First-principles data

When the (10-10) surface of RhGe₄ (#152) (slab thickness = 3.6 Å) is calculated with r²SCAN+rVV10, the calculated band gap Eg is 0.00 eV. When bulk RhGe4 (hexagonal, P3121) is measured, the band gap is 0 eV (a metal, no gap).
When AlGaPSb (Pm) is calculated with PBEsol+D3(BJ) (remark: doubtful: the gap is so narrow that the bands may be crossed or inverted), the calculated band gap Eg is 0.03 eV.
When the (001) surface of MgZr (P4/nmm) (9.5 Å film) is calculated with hybrid DFT (HSE06), the calculated band gap Eg is 0.00 eV.
When the (100) surface of B-type lutetium sesquioxide (slab thickness = 4.5 Å) is calculated with DFT (PBEsol), the calculated band gap Eg is 2.84 eV. When bulk Lu2O3 (cubic, Ia-3) is measured, the band gap is 5.8 eV.
We ran DFT (r2SCAN) on Cu₂Rh₂Al₇ (#12) and found that its calculated band gap Eg is 0.00 eV.
We ran DFT (PBEsol) on Y₄Ni₂AlGa (#123) and found that its calculated band gap Eg is 0.00 eV.
When the (001) surface of cerium fluorosulfide (#129) (slab thickness = 13.8 Å) is calculated with hybrid DFT (HSE06) (remark: doubtful: the cells may be in different spin or electronic states, so their differences needn't come from the stated change), the calculated band gap Eg is 1.64 eV. In the lab, bulk CeSF (P4/nmm) shows an optical gap of 2.08 eV (at an unstated temperature, by optical spectroscopy).
When the (11-20) surface of BaAgBi (#187) (slab thickness = 12.2 Å) is calculated with vdW-DF2, the calculated band gap Eg is 0.00 eV.